Relaxed structures from a DFT study of Pb on Zn's site in ZnTe (F-43m)

They can include metastable forms and reference structures, such as a clean host or a free molecule. Learned potentials proposed many of the starting structures, and made any amorphous part.

A periodic cell (PbTe27Zn26, charge +2), relaxed in r2SCAN+rVV10 with forces of up to 0.15 eV/Å left:
54
Lattice="9.1221 0 -9.1221 0 9.1221 -9.1221 9.1221 9.1221 0" pbc="T T T"
Te 13.707 13.709 -16.705
Te 16.648 16.621 -16.648
Te 10.827 10.78 -16.53
Te 10.64 7.589 -13.652
Te 7.611 10.625 -13.677
Te 13.689 10.672 -13.676
Te 10.661 13.708 -13.658
Te 16.707 13.707 -13.702
Te 13.684 16.724 -13.683
Zn 6.087 6.11 -12.155
Zn 9.121 9.129 -12.139
Zn 12.142 12.166 -12.134
Te 16.551 10.762 -10.822
Te 13.663 13.704 -10.658
Te 10.711 16.62 -10.725
Te 10.629 4.553 -10.631
Te 7.601 7.596 -10.642
Te 13.651 7.584 -10.642
Te 4.561 10.628 -10.63
Te 10.643 10.638 -10.642
Te 7.595 13.64 -10.649
Pb 9.135 0.121 -9.11
Zn 6.011 3.108 -9.072
Zn 9.122 6.106 -9.12
Zn 6.1 9.128 -9.123
Zn 12.145 9.128 -9.119
Zn 9.125 12.148 -9.118
Zn 3.072 6.04 -9.046
Te 7.612 4.553 -7.614
Te 4.584 7.59 -7.605
Te 10.643 7.596 -7.603
Te 7.599 10.637 -7.602
Te 13.679 10.628 -7.614
Te 10.647 13.645 -7.597
Zn 3.053 3.025 -6.07
Zn 6.073 6.05 -6.083
Zn 12.159 6.112 -6.085
Zn 9.125 9.128 -6.102
Zn 6.108 12.167 -6.101
Zn 6.041 0.051 -6.04
Zn 9.063 3.116 -5.998
Zn 0.082 6.04 -6.046
Zn 3.119 9.014 -6
Te 4.558 4.54 -4.563
Te 7.599 7.586 -4.598
Te 10.632 10.625 -4.568
Zn 3.082 0.05 -3.081
Zn 6.066 3.024 -3.053
Zn 0.056 3.109 -3.116
Zn 9.034 6.041 -3.074
Zn 6.013 9.006 -3.11
Zn 3.042 6.049 -3.043
Zn 6.052 6.04 -0.082
Zn 3.116 3.116 -0.05

A periodic cell (PbTe27Zn26), relaxed in r2SCAN+rVV10:
54
Lattice="9.1221 0 -9.1221 0 9.1221 -9.1221 9.1221 9.1221 0" pbc="T T T"
Zn 15.128 15.15 -18.214
Te 13.632 13.616 -16.718
Te 10.695 10.715 -16.648
Te 16.352 16.453 -16.324
Zn 12.156 9.109 -15.195
Zn 15.192 12.152 -15.193
Zn 12.157 15.187 -15.204
Zn 9.121 6.021 -15.117
Te 10.629 7.596 -13.669
Te 13.67 10.609 -13.686
Te 7.589 10.663 -13.65
Te 10.637 13.639 -13.705
Te 13.667 16.689 -13.669
Te 16.716 13.626 -13.646
Zn 12.174 6.103 -12.154
Zn 9.113 9.129 -12.15
Zn 15.188 9.121 -12.165
Zn 12.162 12.15 -12.167
Zn 9.146 15.18 -12.208
Zn 15.209 15.192 -12.16
Te 10.939 16.544 -10.908
Te 16.598 10.796 -10.747
Te 13.698 13.646 -10.652
Te 10.649 4.573 -10.642
Te 7.595 7.594 -10.644
Te 13.686 7.601 -10.617
Te 10.635 10.642 -10.633
Te 4.586 10.662 -10.647
Te 7.62 13.734 -10.614
Zn 6.053 3.082 -9.079
Zn 3.112 6.048 -9.128
Zn 9.124 6.094 -9.121
Zn 6.089 9.134 -9.125
Zn 12.156 9.131 -9.111
Zn 9.123 12.179 -9.114
Pb 8.998 17.928 -9.113
Te 7.596 4.582 -7.591
Te 4.565 7.608 -7.607
Te 10.644 7.596 -7.595
Te 7.604 10.644 -7.601
Te 13.656 10.663 -7.589
Te 10.631 13.726 -7.614
Zn 3.029 3.097 -6.088
Zn 9.089 3.053 -6.071
Zn 6.087 6.117 -6.069
Zn 9.13 9.134 -6.084
Zn 5.967 0.089 -5.961
Te 4.567 4.583 -4.557
Te 10.655 10.659 -4.582
Te 7.618 7.612 -4.548
Zn 3.126 0.072 -3.118
Zn 0.04 3.056 -3.048
Zn 6.1 3.102 -3.013
Zn 3.029 3.031 -0.026

A periodic cell (PbTe27Zn26, charge +1, atomic moments summing to 0.7 μB), relaxed in r2SCAN+rVV10 with forces of up to 0.10 eV/Å left:
54
Lattice="9.1221 0 -9.1221 0 9.1221 -9.1221 9.1221 9.1221 0" pbc="T T T"
Te 13.699 13.695 -16.707
Te 16.579 16.575 -16.575
Te 10.865 10.857 -16.499
Te 10.641 7.588 -13.664
Te 7.6 10.628 -13.672
Te 13.685 10.65 -13.68
Te 10.655 13.693 -13.667
Te 16.71 13.692 -13.697
Te 13.683 16.706 -13.682
Zn 6.092 6.096 -12.153
Zn 9.124 9.124 -12.15
Zn 12.152 12.157 -12.15
Te 16.514 10.844 -10.854
Te 10.789 16.573 -10.791
Te 13.669 13.693 -10.658
Te 10.639 4.563 -10.639
Te 7.603 7.6 -10.639
Te 13.665 7.587 -10.642
Te 4.567 10.628 -10.64
Te 10.64 10.634 -10.639
Te 7.598 13.659 -10.643
Pb 9.132 0.092 -9.114
Zn 6.013 3.103 -9.078
Zn 3.073 6.041 -9.077
Zn 9.123 6.095 -9.12
Zn 6.091 9.124 -9.118
Zn 12.154 9.123 -9.122
Zn 9.122 12.156 -9.12
Te 7.601 4.563 -7.607
Te 4.576 7.587 -7.603
Te 10.64 7.598 -7.604
Te 7.603 10.633 -7.604
Te 13.676 10.628 -7.604
Te 10.643 13.66 -7.601
Zn 3.046 3.034 -6.079
Zn 6.074 6.062 -6.077
Zn 12.155 6.096 -6.087
Zn 9.121 9.123 -6.092
Zn 6.095 12.157 -6.091
Zn 6.035 0.031 -6.033
Zn 9.069 3.106 -6.01
Zn 0.048 6.042 -6.047
Zn 3.098 9.05 -6.022
Te 4.559 4.542 -4.562
Te 7.6 7.586 -4.581
Te 10.641 10.628 -4.571
Zn 3.088 0.031 -3.088
Zn 0.048 3.103 -3.108
Zn 9.071 6.044 -3.071
Zn 6.031 9.05 -3.092
Zn 6.075 3.035 -3.042
Zn 3.046 6.063 -3.045
Zn 3.112 3.109 -0.046
Zn 6.052 6.045 -0.046

A periodic cell (PbTe27Zn26, charge -2), relaxed in r2SCAN+rVV10 with forces of up to 0.25 eV/Å left:
54
Lattice="9.1221 0 -9.1221 0 9.1221 -9.1221 9.1221 9.1221 0" pbc="T T T"
Zn 12.054 12.114 -18.095
Te 10.493 10.485 -16.832
Te 13.66 13.632 -16.822
Te 15.973 16.156 -15.859
Zn 9.155 12.09 -15.296
Zn 12.123 9.222 -15.23
Zn 12.24 15.142 -15.227
Zn 15.193 12.298 -15.149
Te 10.665 13.574 -13.77
Te 13.707 10.645 -13.713
Te 7.587 10.697 -13.651
Te 10.68 7.659 -13.638
Te 16.84 13.629 -13.63
Te 13.586 16.717 -13.562
Zn 9.204 15.14 -12.265
Zn 12.182 12.136 -12.174
Zn 15.247 15.119 -12.217
Zn 12.112 6.049 -12.124
Zn 9.091 9.141 -12.149
Zn 15.215 9.213 -12.12
Zn 18.108 12.108 -12.038
Te 10.939 16.574 -10.93
Te 13.624 7.647 -10.677
Te 13.758 13.584 -10.654
Te 10.619 4.514 -10.609
Te 7.576 7.587 -10.646
Te 4.566 10.712 -10.595
Te 10.619 10.657 -10.627
Te 7.646 13.731 -10.646
Te 16.775 10.523 -10.49
Zn 15.492 6.544 -9.257
Zn 12.261 15.139 -9.184
Zn 6.139 2.995 -9.115
Zn 9.13 6.095 -9.124
Zn 12.138 9.143 -9.094
Zn 6.095 9.152 -9.117
Zn 9.124 12.197 -9.101
Pb 8.784 17.032 -9.04
Te 7.592 4.573 -7.584
Te 4.545 7.618 -7.617
Te 10.651 7.587 -7.568
Te 7.592 10.678 -7.579
Te 13.63 10.692 -7.575
Te 10.654 13.745 -7.629
Zn 0.361 6.858 -6.671
Zn 2.983 3.109 -6.07
Zn 6.08 6.141 -6.075
Zn 9.123 9.148 -6.077
Zn 5.941 0.139 -5.944
Te 4.554 4.591 -4.551
Te 7.616 7.616 -4.53
Te 10.597 10.702 -4.545
Zn 3.084 0.183 -3.069
Zn 6.088 3.106 -2.996

A periodic cell (PbTe27Zn26), relaxed in r2SCAN+rVV10 with forces of up to 0.20 eV/Å left:
54
Lattice="9.1221 0 -9.1221 0 9.1221 -9.1221 9.1221 9.1221 0" pbc="T T T"
Zn 11.997 12.01 -18.186
Zn 15.086 15.132 -18.109
Te 10.358 10.383 -16.972
Te 13.553 13.559 -16.717
Te 16.507 16.579 -16.394
Zn 11.999 9.185 -15.34
Zn 9.158 12.025 -15.334
Zn 15.182 12.175 -15.187
Zn 12.168 15.195 -15.181
Zn 9.154 6.065 -15.092
Te 13.558 10.643 -13.783
Te 10.628 13.577 -13.778
Te 16.71 13.664 -13.659
Te 13.684 16.714 -13.653
Te 10.655 7.627 -13.645
Te 7.624 10.695 -13.62
Zn 9.198 3.147 -12.169
Zn 15.112 9.269 -12.226
Zn 12.156 12.178 -12.161
Zn 9.249 15.157 -12.242
Zn 6.094 6.091 -12.13
Zn 12.196 6.142 -12.114
Zn 9.122 9.139 -12.127
Zn 6.131 12.25 -12.099
Te 16.56 10.937 -10.769
Te 10.954 16.595 -10.811
Te 10.676 4.603 -10.595
Te 7.602 7.608 -10.616
Te 13.725 7.655 -10.585
Te 4.607 10.701 -10.596
Te 10.648 10.661 -10.609
Te 13.68 13.677 -10.634
Te 7.652 13.767 -10.574
Zn 3.129 6.066 -9.053
Zn 9.127 6.114 -9.088
Zn 6.096 9.143 -9.094
Zn 12.171 9.169 -9.069
Zn 9.15 12.195 -9.074
Zn 6.04 3.161 -9.017
Te 4.581 7.632 -7.557
Te 10.656 7.621 -7.564
Te 7.617 10.665 -7.573
Te 10.656 13.73 -7.56
Te 7.621 4.606 -7.538
Te 13.691 10.681 -7.547
Zn 3.064 3.108 -6.04
Zn 6.113 6.148 -6.017
Zn 9.156 9.175 -6.05
Zn 6.028 0.103 -5.932
Te 4.59 4.61 -4.51
Te 7.642 7.664 -4.492
Te 10.678 10.685 -4.529
Zn 3.168 0.107 -3.066
Pb 8.255 8.25 -0.818

A periodic cell (PbTe27Zn26), relaxed in r2SCAN+rVV10:
54
Lattice="9.1221 0 -9.1221 0 9.1221 -9.1221 9.1221 9.1221 0" pbc="T T T"
Zn 12.027 12.022 -18.229
Zn 15.12 15.159 -18.124
Te 10.391 10.383 -16.976
Te 13.571 13.565 -16.742
Te 16.469 16.544 -16.338
Zn 12.029 9.144 -15.337
Zn 9.138 12.023 -15.337
Zn 15.176 12.153 -15.214
Zn 12.156 15.175 -15.209
Zn 9.165 6.042 -15.1
Te 13.579 10.616 -13.788
Te 10.623 13.569 -13.793
Te 16.707 13.647 -13.688
Te 13.687 16.682 -13.68
Te 10.662 7.612 -13.65
Te 7.618 10.694 -13.626
Zn 6.096 6.067 -12.15
Zn 15.144 9.226 -12.22
Zn 12.153 12.154 -12.191
Zn 9.24 15.161 -12.24
Zn 12.218 6.138 -12.119
Zn 9.123 9.129 -12.144
Zn 6.144 12.269 -12.099
Te 11.03 16.541 -10.891
Te 16.534 10.965 -10.826
Te 13.68 13.648 -10.662
Te 10.681 4.593 -10.622
Te 7.604 7.594 -10.639
Te 13.742 7.65 -10.591
Te 10.646 10.65 -10.628
Te 4.619 10.693 -10.623
Te 7.665 13.79 -10.576
Zn 3.148 6.039 -9.077
Zn 9.129 6.099 -9.114
Zn 6.101 9.129 -9.119
Zn 12.17 9.153 -9.095
Zn 9.145 12.186 -9.1
Zn 6.033 3.144 -9.034
Te 7.621 4.594 -7.562
Te 4.595 7.612 -7.58
Te 10.654 7.608 -7.591
Te 7.617 10.649 -7.597
Te 13.681 10.67 -7.563
Te 10.659 13.719 -7.586
Zn 3.061 3.101 -6.056
Zn 9.15 9.152 -6.073
Zn 6.125 6.137 -6.023
Zn 6.007 0.104 -5.929
Te 10.681 10.665 -4.558
Te 4.594 4.601 -4.527
Te 7.652 7.651 -4.5
Zn 3.193 0.1 -3.111
Zn 0.084 3.14 -3.085
Pb 8.49 8.434 -0.631

A periodic cell (PbTe27Zn26, charge -1, atomic moments summing to 0.5 μB), relaxed in r2SCAN+rVV10:
54
Lattice="9.1221 0 -9.1221 0 9.1221 -9.1221 9.1221 9.1221 0" pbc="T T T"
Zn 12.033 12.018 -18.169
Zn 15.12 15.158 -18.142
Te 10.417 10.392 -16.959
Te 13.596 13.557 -16.723
Te 16.468 16.549 -16.382
Zn 12.06 9.221 -15.317
Zn 9.2 12.014 -15.344
Zn 15.189 12.153 -15.17
Zn 12.175 15.168 -15.194
Zn 9.165 6.085 -15.126
Te 10.646 13.553 -13.778
Te 10.673 7.632 -13.666
Te 13.658 10.569 -13.718
Te 7.619 10.687 -13.651
Te 16.744 13.667 -13.685
Te 13.698 16.693 -13.674
Zn 9.125 9.135 -12.155
Zn 12.203 12.15 -12.187
Zn 9.226 15.15 -12.248
Zn 6.101 6.061 -12.148
Zn 12.189 6.138 -12.122
Zn 15.25 9.139 -12.124
Zn 6.132 12.234 -12.114
Te 10.992 16.539 -10.903
Te 16.564 11 -10.81
Te 10.698 4.58 -10.611
Te 7.609 7.595 -10.64
Te 13.68 7.624 -10.579
Te 4.599 10.684 -10.626
Te 10.648 10.661 -10.635
Te 13.687 13.665 -10.632
Te 7.642 13.753 -10.602
Zn 3.127 6.08 -9.086
Zn 9.13 6.08 -9.117
Zn 6.095 9.133 -9.12
Zn 12.143 9.148 -9.097
Zn 9.136 12.194 -9.112
Zn 6.054 3.137 -9.028
Te 7.635 4.574 -7.554
Te 4.586 7.625 -7.576
Te 10.659 7.59 -7.59
Te 7.616 10.661 -7.6
Te 13.678 10.668 -7.57
Te 10.657 13.729 -7.594
Zn 3.063 3.109 -6.06
Zn 6.127 6.13 -6.057
Zn 9.15 9.145 -6.103
Zn 6.021 0.089 -5.958
Te 7.67 7.62 -4.568
Te 10.678 10.663 -4.568
Te 4.593 4.607 -4.532
Zn 3.168 0.085 -3.102
Zn 0.105 3.141 -3.071
Pb 8.356 8.353 -0.77

A periodic cell (PbTe27Zn26, charge -1, atomic moments summing to 0.5 μB), relaxed in r2SCAN+rVV10 with forces of up to 0.14 eV/Å left:
54
Lattice="9.1221 0 -9.1221 0 9.1221 -9.1221 9.1221 9.1221 0" pbc="T T T"
Te 13.736 13.714 -16.77
Te 16.471 16.605 -16.508
Te 10.98 11.184 -16.413
Zn 15.154 12.133 -15.206
Zn 18.151 15.156 -15.124
Te 10.578 7.604 -13.669
Te 13.71 10.537 -13.68
Te 7.569 10.664 -13.693
Te 13.675 16.687 -13.708
Te 16.712 13.554 -13.63
Te 10.612 13.709 -13.648
Zn 12.143 6.146 -12.179
Zn 9.097 9.151 -12.153
Zn 12.186 12.135 -12.236
Zn 15.203 15.162 -12.187
Zn 15.316 9.239 -12.078
Zn 18.18 12.042 -12.059
Te 10.874 16.616 -10.914
Te 10.618 4.585 -10.712
Te 7.588 7.588 -10.674
Te 13.684 7.645 -10.674
Te 4.577 10.668 -10.7
Te 10.633 10.667 -10.658
Te 13.761 13.556 -10.679
Te 7.601 13.742 -10.665
Te 16.936 10.443 -10.441
Zn 15.183 6.131 -9.163
Zn 6.109 9.154 -9.165
Zn 15.319 12.044 -9.2
Zn 12.264 15.161 -9.25
Zn 9.131 6.092 -9.141
Zn 12.159 9.14 -9.135
Zn 9.125 12.218 -9.141
Pb 0.813 8.636 -8.324
Te 7.559 4.586 -7.653
Te 4.599 7.597 -7.691
Te 10.616 13.787 -7.656
Te 10.646 7.597 -7.616
Te 7.611 10.666 -7.633
Te 13.65 10.69 -7.624
Zn 2.983 9.056 -6.17
Zn 3.007 3.141 -6.143
Zn 12.15 6.048 -6.106
Zn 6.092 6.14 -6.125
Zn 9.137 9.147 -6.103
Zn 9.01 3.169 -6.046
Zn 15.087 9.19 -6.039
Te 4.548 4.624 -4.598
Te 7.596 7.644 -4.585
Te 10.642 10.701 -4.612
Zn 3.103 0.076 -3.178
Zn 6.075 3.114 -3.071
Zn 9.102 6.133 -3.08
Zn 3.108 3.174 -0.136

A periodic cell (PbTe27Zn26, charge -2), relaxed in r2SCAN+rVV10 with forces of up to 0.21 eV/Å left:
54
Lattice="9.1221 0 -9.1221 0 9.1221 -9.1221 9.1221 9.1221 0" pbc="T T T"
Zn 15.112 15.152 -18.19
Te 10.577 10.581 -16.884
Te 13.59 13.617 -16.713
Te 16.393 16.613 -16.44
Zn 12.117 9.231 -15.259
Zn 15.153 12.16 -15.187
Zn 12.096 15.142 -15.162
Zn 18.131 15.185 -15.103
Te 10.507 13.649 -13.756
Te 13.707 16.766 -13.8
Te 10.598 7.648 -13.711
Te 13.641 10.647 -13.66
Te 7.603 10.73 -13.699
Te 16.674 13.605 -13.601
Zn 12.103 12.27 -12.26
Zn 12.138 6.169 -12.165
Zn 9.086 9.181 -12.166
Zn 15.12 15.223 -12.184
Zn 15.23 9.243 -12.112
Zn 18.147 12.112 -12.041
Te 11.277 16.196 -11.489
Te 10.612 4.604 -10.661
Te 7.567 7.616 -10.668
Te 4.59 10.717 -10.663
Te 10.612 10.699 -10.655
Te 13.676 7.634 -10.62
Te 13.719 13.611 -10.63
Te 7.589 13.78 -10.626
Te 16.84 10.508 -10.492
Zn 3.044 6.203 -9.188
Zn 15.295 12.136 -9.229
Zn 12.1 3.045 -9.149
Zn 9.095 6.122 -9.105
Zn 6.07 9.159 -9.13
Zn 12.13 9.173 -9.124
Zn 9.074 12.223 -9.13
Pb 9.675 16.987 -8.962
Te 7.584 4.565 -7.616
Te 4.559 7.634 -7.593
Te 10.633 7.628 -7.591
Te 7.592 10.667 -7.603
Te 13.638 10.742 -7.637
Te 10.587 13.748 -7.608
Zn 9.198 3.014 -6.203
Zn 2.999 3.127 -6.097
Zn 6.106 6.12 -6.083
Zn 9.12 9.162 -6.055
Zn 5.999 0.198 -6.046
Te 4.54 4.622 -4.565
Te 10.617 10.732 -4.568
Te 7.572 7.665 -4.541
Zn 3.132 0.158 -3.135
Zn 6.118 3.15 -3.036
Zn 8.595 7.124 -2.166

A periodic cell (PbTe27Zn26), relaxed in r2SCAN+rVV10:
54
Lattice="9.1221 0 -9.1221 0 9.1221 -9.1221 9.1221 9.1221 0" pbc="T T T"
Zn 15.127 15.161 -18.139
Te 10.498 10.487 -16.846
Te 13.589 13.577 -16.727
Te 16.435 16.524 -16.33
Zn 9.101 12.068 -15.266
Zn 15.172 12.137 -15.2
Zn 12.147 15.163 -15.198
Zn 9.139 6.034 -15.103
Te 13.596 10.598 -13.754
Te 10.616 13.581 -13.753
Te 16.702 13.638 -13.681
Te 13.678 16.665 -13.672
Te 10.642 7.588 -13.638
Te 7.601 10.67 -13.612
Zn 15.149 9.171 -12.198
Zn 12.151 12.141 -12.178
Zn 9.207 15.166 -12.211
Zn 12.204 6.118 -12.112
Zn 9.12 9.12 -12.125
Zn 6.138 12.255 -12.087
Zn 15.21 15.174 -12.143
Te 11.025 16.523 -10.905
Te 16.502 10.954 -10.843
Te 10.661 4.577 -10.621
Te 7.596 7.579 -10.631
Te 13.721 7.627 -10.585
Te 10.641 10.641 -10.613
Te 4.613 10.673 -10.622
Te 13.671 13.64 -10.648
Te 7.654 13.775 -10.567
Zn 3.131 6.032 -9.081
Zn 9.126 6.091 -9.102
Zn 6.102 9.121 -9.107
Zn 12.167 9.142 -9.082
Zn 2.953 12.065 -9.122
Zn 9.142 12.185 -9.087
Zn 6.021 3.121 -9.036
Te 7.606 4.578 -7.566
Te 4.592 7.591 -7.581
Te 10.649 7.596 -7.579
Te 7.617 10.642 -7.588
Te 10.652 13.717 -7.575
Te 13.671 10.661 -7.55
Zn 2.954 9.091 -6.149
Zn 9.147 9.143 -6.062
Zn 3.057 3.099 -6.045
Zn 6.118 6.119 -6.021
Zn 5.99 0.084 -5.922
Te 10.678 10.659 -4.552
Te 4.59 4.591 -4.515
Te 7.643 7.63 -4.504
Zn 3.185 0.083 -3.111
Zn 0.068 3.118 -3.082
Pb 8.725 8.668 -0.381

A periodic cell (PbTe27Zn26, charge -2), relaxed in r2SCAN+rVV10 with forces of up to 0.17 eV/Å left:
54
Lattice="9.1221 0 -9.1221 0 9.1221 -9.1221 9.1221 9.1221 0" pbc="T T T"
Zn 12.033 12.118 -18.151
Te 10.476 10.562 -16.77
Te 13.6 13.623 -16.837
Te 15.87 16.167 -16.063
Zn 9.047 6.17 -15.175
Zn 12.094 9.202 -15.233
Zn 15.091 12.24 -15.234
Zn 12.195 15.119 -15.249
Te 10.648 13.593 -13.751
Te 10.641 7.605 -13.663
Te 13.685 10.617 -13.703
Te 7.574 10.686 -13.632
Te 16.728 13.574 -13.625
Te 13.558 16.742 -13.639
Zn 9.104 9.129 -12.151
Zn 12.164 12.132 -12.187
Zn 9.16 15.118 -12.232
Zn 15.174 15.191 -12.233
Zn 12.154 6.093 -12.114
Zn 15.228 9.223 -12.102
Zn 18.123 12.101 -12.038
Te 10.915 16.58 -10.96
Te 7.561 7.588 -10.661
Te 13.75 13.582 -10.675
Te 10.609 4.544 -10.641
Te 13.695 7.63 -10.637
Te 10.634 10.635 -10.629
Te 4.537 10.697 -10.618
Te 7.609 13.744 -10.626
Te 16.843 10.488 -10.489
Zn 15.301 12.096 -9.187
Zn 12.25 15.155 -9.218
Zn 9.119 6.1 -9.126
Zn 6.067 9.149 -9.132
Zn 12.18 9.131 -9.096
Zn 9.102 12.181 -9.142
Pb 9.289 16.947 -8.539
Te 7.571 4.579 -7.604
Te 4.52 7.614 -7.623
Te 10.637 7.6 -7.587
Te 7.575 10.664 -7.599
Te 13.66 10.707 -7.6
Te 10.624 13.717 -7.637
Zn 9.089 3.023 -6.115
Zn 3.01 3.102 -6.092
Zn 6.071 6.145 -6.08
Zn 9.108 9.141 -6.08
Zn 5.981 0.133 -5.973
Te 4.549 4.593 -4.556
Te 10.591 10.717 -4.577
Te 7.606 7.611 -4.534
Zn 3.063 0.166 -3.103
Zn 6.077 3.116 -2.98
Zn 6.962 7.099 -0.506

A periodic cell (PbTe27Zn26, charge -1, atomic moments summing to 0.4 μB), relaxed in r2SCAN+rVV10 with forces of up to 0.12 eV/Å left:
54
Lattice="9.1221 0 -9.1221 0 9.1221 -9.1221 9.1221 9.1221 0" pbc="T T T"
Zn 12.034 12.088 -18.171
Te 10.481 10.45 -16.886
Te 13.588 13.596 -16.722
Te 16.234 16.492 -16.202
Zn 12.091 9.193 -15.274
Zn 9.2 12.089 -15.327
Zn 15.18 12.186 -15.181
Zn 12.192 15.214 -15.168
Zn 9.077 6.096 -15.087
Te 10.64 13.6 -13.767
Te 10.635 7.639 -13.666
Te 13.661 10.611 -13.704
Te 13.697 16.782 -13.67
Te 7.628 10.753 -13.638
Te 16.725 13.602 -13.6
Zn 12.184 12.185 -12.185
Zn 15.197 15.214 -12.17
Zn 9.105 3.011 -12.07
Zn 12.15 6.133 -12.131
Zn 9.109 9.166 -12.147
Zn 15.228 9.188 -12.136
Te 11.174 16.486 -11.132
Te 10.644 4.571 -10.625
Te 7.599 7.614 -10.645
Te 13.682 7.636 -10.618
Te 16.795 10.558 -10.571
Te 10.642 10.684 -10.628
Te 4.606 10.753 -10.614
Te 13.771 13.599 -10.641
Te 7.637 13.798 -10.603
Pb 8.907 17.091 -9.338
Zn 3.164 6.092 -9.165
Zn 6.179 3.011 -9.136
Zn 9.131 6.113 -9.112
Zn 15.112 6.091 -9.052
Zn 6.096 9.166 -9.132
Zn 12.162 9.167 -9.099
Zn 9.133 12.225 -9.11
Te 7.623 4.571 -7.596
Te 4.58 7.639 -7.605
Te 10.662 7.619 -7.581
Te 7.616 10.685 -7.6
Te 13.645 10.746 -7.599
Te 10.61 13.838 -7.636
Zn 3.007 3.197 -6.116
Zn 6.115 6.133 -6.091
Zn 9.146 9.168 -6.08
Zn 5.973 0.244 -5.943
Te 4.568 4.636 -4.554
Te 7.626 7.638 -4.559
Te 10.647 10.745 -4.598
Zn 3.18 0.244 -3.147
Zn 9.187 6.098 -3.12
Zn 6.121 3.171 -3.001

A periodic cell (PbTe27Zn26, charge -1, atomic moments summing to 0.4 μB), relaxed in r2SCAN+rVV10 with forces of up to 0.19 eV/Å left:
54
Lattice="9.1221 0 -9.1221 0 9.1221 -9.1221 9.1221 9.1221 0" pbc="T T T"
Te 10.507 10.491 -16.789
Te 13.551 13.543 -16.758
Te 15.976 16.318 -16.056
Zn 9.122 6.18 -15.238
Zn 12.137 9.184 -15.228
Zn 15.197 12.203 -15.189
Zn 12.186 15.188 -15.197
Te 10.633 7.633 -13.676
Te 13.712 10.615 -13.688
Te 10.65 13.608 -13.739
Te 7.594 10.724 -13.638
Te 16.783 13.616 -13.641
Te 13.599 16.763 -13.616
Zn 9.108 9.153 -12.156
Zn 12.2 12.165 -12.186
Zn 15.223 15.205 -12.224
Zn 12.139 6.116 -12.143
Zn 15.272 9.196 -12.107
Zn 18.176 12.108 -12.073
Te 10.977 16.626 -10.946
Te 7.597 7.603 -10.657
Te 13.778 13.619 -10.681
Te 10.629 4.553 -10.648
Te 13.677 7.636 -10.647
Te 4.599 10.728 -10.627
Te 10.643 10.67 -10.647
Te 7.652 13.808 -10.605
Te 16.844 10.515 -10.516
Zn 6.19 3.008 -9.184
Zn 3.168 6.08 -9.214
Zn 12.011 2.939 -9.102
Zn 9.136 6.101 -9.13
Zn 15.086 6.077 -9.104
Zn 6.102 9.155 -9.138
Zn 12.163 9.155 -9.108
Zn 9.14 12.206 -9.123
Pb 8.998 17.1 -8.836
Te 10.651 13.783 -7.661
Te 7.609 4.573 -7.607
Te 4.574 7.632 -7.62
Te 10.659 7.605 -7.596
Te 7.618 10.676 -7.612
Te 13.648 10.748 -7.631
Zn 9.144 3.004 -6.152
Zn 3.017 3.159 -6.114
Zn 6.109 6.14 -6.09
Zn 9.152 9.161 -6.089
Zn 5.899 0.239 -5.936
Te 4.567 4.625 -4.561
Te 7.634 7.633 -4.56
Te 10.633 10.74 -4.597
Zn 3.102 0.209 -3.105
Zn 9.214 6.104 -3.118
Zn 6.114 3.175 -2.993
